Calculated properties

Crystal  Symmetry  Case  measured  Functional  Remark  Result
Fe2CoPtNi2  P4mm  -2.4% biaxial strain in the (110) plane  -  HSE06  doubtful: it relaxed to a cell whose proportions differ from the given one's by over 8%  net magnetic moment μ 1.76 μB/atom
tetragonal BaO2  -  (110) in-plane biaxial strain of -3%  -  HSE06  -  out-of-plane strain normal to (110) 2.040 %
tetragonal Zr3La  P4/mmm  -  -  r²SCAN  -  mass per unit volume 6.543 g cm⁻³; mean nearest-neighbour (NN) spacing 3.191 angstrom; length of lattice vector a 3.240 angstrom; unit cell dimension c 9.976 angstrom; average of the 12 shortest interatomic distances from the La site 3.487 angstrom
orthorhombic ZnCoZr  Imma  -  -  MGGAC  -  N(E) within ~0.2 eV of EF 1.018 states/eV per atom
orthorhombic ordered Cs0.2K0.8Cl0.2I0.8  Immm  -  -  MACE-MPA-0 (machine-learned potential)  -  vt (polycrystal) 1.359 km/s; elastic Debye temperature θD 126.2 K
orthorhombic AlSc5N6  Pmmm  -  -  r²SCAN  -  E_form -2.03 eV atom⁻¹
hexagonal LuRbS2  P6_3/mmc  -  LuRbS2 (R-3m): band gap = 4.0 eV (doped, band edge in photoluminescence excitation)  r²SCAN  -  computed energy gap 2.72 eV
tetragonal GeSi6C7  I-4m2  constrained to the SnSi6C7 lattice  -  MGGAC  -  computed Eg (direct) 2.210 eV
orthorhombic CuPtPS2  Cmc2_1  -  -  PET-OMat-S (machine-learned potential)  -  E_form -0.44 eV atom⁻¹
CrCdInF6  P312  -  -  r2SCAN+SOC  -  computed energy gap 2.80 eV
AgGaPH  P3m1  -  -  LDA  without LO-TO splitting  top zone-centre optical mode 1378 cm^-1
Lu2AlSi2  Immm  -  volume = 19.07 Å³/atom (diffraction)  AM05  -  V/N 18.5 A^3/atom
cubic ordered YSb0.25As0.75  Pm-3m  -  -  PET-OMAD-S (machine-learned potential)  -  vt (polycrystal) 2.680 km/s; elastic Debye temperature θD 302.3 K
Pb2SeTe  R-3m  -  -  GGA-PBEsol  without LO-TO splitting  top zone-centre optical mode 123 cm^-1
monoclinic ordered Sn0.5Si0.5HfO4  C2/m  -  -  GGA-PBEsol  doubtful: two programs disagree under PBEsol  static dielectric constant κ 24.3
cubic YCd2  Fd-3m  -  YCd2 (P-3m1): volume = 24.09 Å³/atom (diffraction)  MS2  -  V/N 23.5 A^3/atom
tetragonal Na2TeCl2Br4  I4/m  -  -  r²SCAN  doubtful: it relaxed to a cell whose proportions differ from the given one's by over 8%  CBM effective mass 1.36 m_0
FeB2  Pnma  -  -  HSE06  -  computed Eg (direct) 1.419 eV
hexagonal Ca3BAsO3  P6_3/mmc  -  -  r²SCAN  -  lowest Γ-point phonon frequency excluding acoustic modes (imaginary reported as negative) 84.28 cm^-1; κl,avg (300 K) 3.294 W/mK; basal-plane (⊥ c) lattice thermal conductivity at T = 300 K 3.199 W/mK; κL along the c axis at 300 K 3.484 W/mK; mean κ_lat of the monoisotopic crystal at T = 300 K 3.331 W/mK
hexagonal GaLiSi  P6_3/mmc  -  -  mBEEF  doubtful: the gap is so narrow that the bands may be inverted  CBM effective mass 0.11 m_0
VW  Pm-3m  1 + 1 superlattice  -  r²SCAN  -  V/N 14.4 A^3/atom
Na2TlInI4  P2/m  -  -  GAM  -  average high-frequency dielectric constant 4.433; zero-frequency electronic refractive index (directional average) 2.106
orthorhombic CuSiO3  Pmma  -  -  rVV10  not the ground state  lowest Γ-point phonon frequency excluding acoustic modes (imaginary reported as negative) 48.23 cm^-1
tetragonal Ag2TeI4  I4/m  +1.6% biaxial strain in (100), no Poisson relaxation  -  v2-sregTM  -  computed Eg (direct) 1.752 eV
orthorhombic MgPd2Ca2  Immm  -  -  HSE06  -  N(E) within ~0.2 eV of EF 0.349 states/eV per atom
BaAg2SnS4  I222  -  -  HSE06  -  longest center-to-vertex distance in the Sn coordination polyhedron 2.397 angstrom
Pb3CdSn2S6  C2/m  -  -  GGA-PBEsol  -  E_form -0.52 eV atom⁻¹
rhombohedral Al2GaBSb4  R3m  -  -  PET-OMat-S (machine-learned potential)  -  V/N 27.2 A^3/atom
LuSbBr6  C2  -  -  MS-B86bl  -  directionally averaged hole effective mass (harmonic mean) 2.205 m_0
tetragonal PtLaSi  I4_1md  -  a = 4.249, c = 14.534 Å (tetragonal, ordered derivative of alpha-ThSi2 type, powder, X-ray diffraction)  r²SCAN  -  length of lattice vector a 4.280 angstrom; unit cell dimension c 14.57 angstrom; mass per unit volume 9.011 g cm⁻³; mean nearest-neighbour (NN) spacing 2.693 angstrom; minimum distance from La to its nearest neighbors 3.183 angstrom; longest center-to-vertex distance in the La coordination polyhedron 3.288 angstrom
rhombohedral Al6InN7  R3m  -  -  r²SCAN  -  static dielectric constant κ 8.7
tetragonal Sc3PTe2  I4/mmm  -  -  GGA-PBEsol  -  incompressibility 71 GPa